PET-OMat-S (machine-learned potential) predicts that Au3In4Sn (P4mm) has an average volume per atom of 23 Å3/atom.
PET-MAD-S 1.6 (machine-learned potential) predicts that the copper cadmium aluminum telluride CuCd2AlTe4 (I-42m, tetragonal) has a formation energy per atom of -0.5 eV/atom.
HSE06 hybrid DFT gives NpGa3 intermetallic (P4/mmm, tetragonal) (+1.5% uniaxial strain along [110]) (remark: not the ground state) a theoretical E_g of 0.0 eV.
optPBE-vdW predicts that ZrMoSi (I4/mmm) has a density of electronic states g(E) within roughly 0.2 eV on either side of the Fermi level of 0.561 states/eV per atom.
PET-OMat-S (machine-learned potential) gives Ti2Pd2GeSi (Pmc21) a formation energy per atom of -0.8 eV/atom.
PET-OMat-S (machine-learned potential) gives Ru4Rh3 intermetallic (I4/mmm, tetragonal) an average volume per atom of 14 Å3/atom.
HSE06 hybrid DFT predicts that Rb2CuNiCl6 (P-3m1) (-1% biaxial strain in the (0001) plane) has a largest single-site spin moment (m_max) of 1.645 μ_B.
evGW0@PBEsol gives the thallium copper indium chloride TlCu2InCl6 (R-3, rhombohedral) a theoretical E_g of 3.3 eV.
In experiments on SrCuO2 (Cmcm), the optical gap is 1.42 eV (roughly, for light polarised along the Cu–O chains, at 300 K, by optical absorption and photoreflectance, on a single crystal). HSE06 hybrid DFT predicts that SrCuO2 (Cmcm) (-3.6% uniaxial strain along [001]) has a theoretical E_g of 0.0 eV.
HSE06+D3(BJ) gives C17H22B10 (P-1, triclinic) (at 1 GPa) a theoretical E_g of 2.6 eV.
DFT (PBEsol) gives Pd2NCl (P-6m2, hexagonal) (on the lattice of Cu2NCl) a density of electronic states g(E) within roughly 0.4 eV on either side of the Fermi level of 0.794 states/eV per atom.
In the lab, unstrained ZnSnAs2 (chalcopyrite, I-42d) shows a band gap of 0.73 eV (at Γ). HSE06 hybrid DFT gives chalcopyrite ZnSnAs2 (+1.6% uniaxial strain along [110]) a theoretical E_g of 0.6 eV.
r2SCAN meta-GGA gives the potassium lead cadmium telluride K2PbCd2Te4 (C2/m, monoclinic) (+1% uniaxial strain along [100]) a theoretical minimum vertical band gap of 1.598 eV.
r2SCAN meta-GGA gives Ac2HfN2Te2 (I4/mmm, tetragonal) a harmonic mean of the directional hole effective masses of 0.303 mₑ and a median photon energy of the optical transitions of 5.003 eV.
DFT-LDA predicts that Ge2PbCl7F (Cm) (remark: doubtful: it includes the strain energy of another functional's geometry) has a formation energy per atom of -1.2 eV/atom.
DFT (PBEsol) gives Cd5MgSSe5 (P3m1, trigonal) a harmonic mean of the directional hole effective masses of 0.249 mₑ, a Voigt–Reuss–Hill shear modulus of 15.03 GPa, a Young's modulus (Voigt–Reuss–Hill average) of 41.17 GPa, a c11 of 73.56 GPa and a c12 of 44.71 GPa.
DSH predicts that AlGa3S4Cl4 (Cm, monoclinic) has a theoretical E_g of 5.9 eV.
r2SCAN meta-GGA gives the tantalum nickel arsenide Ta2NiAs (P2_1/m, monoclinic) an average volume per atom of 15 Å3/atom.
optPBE-vdW gives EuNiGa6 intermetallic (P4/mmm, tetragonal) an average volume per atom of 19 Å3/atom.
mBEEF predicts that the hafnium molybdenum tin selenide HfMoSn2Se8 (C2/m, monoclinic) has a density of electronic states g(E) within roughly 0.4 eV on either side of the Fermi level of 0.372 states/eV per atom, a spin polarization ratio near the Fermi energy of 42.84 % and a largest single-site spin moment (m_max) of 1.842 μ_B.
When unstrained ZnTa2O6 (Pbcn) is measured, the volume is 11.32 Å³/atom (diffraction). PET-MAD-S 1.6 (machine-learned potential) gives the zinc tantalum oxide ZnTa2O6 (C2, monoclinic) (-2.4% biaxial strain in the (001) plane) an average volume per atom of 12 Å3/atom.
DFT (PBEsol) predicts that CrPt12Sn3 intermetallic (P4/mmm, tetragonal) (on the lattice of CrNi12Sn3) has an average distance from each atom to its closest neighbor of 2.545 Å and an average of the 12 shortest interatomic distances from the Pt site of 2.568 Å.
DFT (PBEsol) gives Os4Ni5 intermetallic (I4/mmm, tetragonal) an incompressibility of 300 GPa.
SevenNet-0 (machine-learned potential) predicts that Sc4ZrO (C2/c) (remark: without LO-TO splitting) has an ω_max(Γ) of 302 cm-1.
OFR2 predicts that Rh8FeCo intermetallic (Cmmm, orthorhombic) has a net spin moment of 0.5 μB per atom.
r2SCAN meta-GGA gives K2LiAg3V2O8 (P-4, tetragonal) (+2% biaxial strain in the (001) plane) a harmonic mean of the directional hole effective masses of 1.604 mₑ, a strain energy E_s of 2.326 meV atom⁻¹ and a direction-averaged in-plane stress σ_ip (positive for tension) of 1.451 GPa.
PET-MAD-S 1.6 (machine-learned potential) predicts that RaMgPH (P3m1, trigonal) has an incompressibility of 42 GPa.
TM gives Sn6TeSe (Pmm2, orthorhombic) (+0.8% biaxial strain in the (010) plane) (remark: doubtful) a density of electronic states g(E) within roughly 0.4 eV on either side of the Fermi level of 0.404 states/eV per atom.
r2SCAN meta-GGA gives the chromium vanadium molybdenum oxide CrV2MoO6 (R3, rhombohedral) (-0.8% biaxial strain in the (0001) plane) (remark: doubtful) a net spin moment of 0.1 μB per atom.
MS-PBEl gives the sodium nickel tin oxide Na2NiSnO4 (P2/m, monoclinic) (spins up-up-down) a largest single-site spin moment (m_max) of 1.650 μ_B and an energy measured from the state obtained with initially parallel spins of -3.908 meV per Ni atom.
HSE06 hybrid DFT gives Nb7Sn intermetallic (I4/mmm, tetragonal) an incompressibility of 173 GPa.
DFT (PBEsol) predicts that the erbium aluminum hydride ErAlH6 (R-3m, rhombohedral) has a largest single-site spin moment (m_max) of 2.710 μ_B.